Computed values

We ran MACE-MPA-0 (machine-learned potential) on monoclinic BaS2Sn (No. 14) (+1% [010] uniaxial strain) and found that its volume per atom is 31 Å³/atom. In experiments on unstrained BaS2Sn (P21/c), the volume is 28.57 Å³/atom (diffraction). We ran PET-OMat-S (machine-learned potential) on Ta3Mo3N4 (P4mm) and found that its volume per atom is 12 Å³/atom. When KFeSe2 (C2/c) is calculated with DFT (PBEsol), the volume per atom is 26 Å³/atom. When tetragonal Hf2Sb (No. 129) is calculated with rSCAN, the volume per atom is 22 Å³/atom.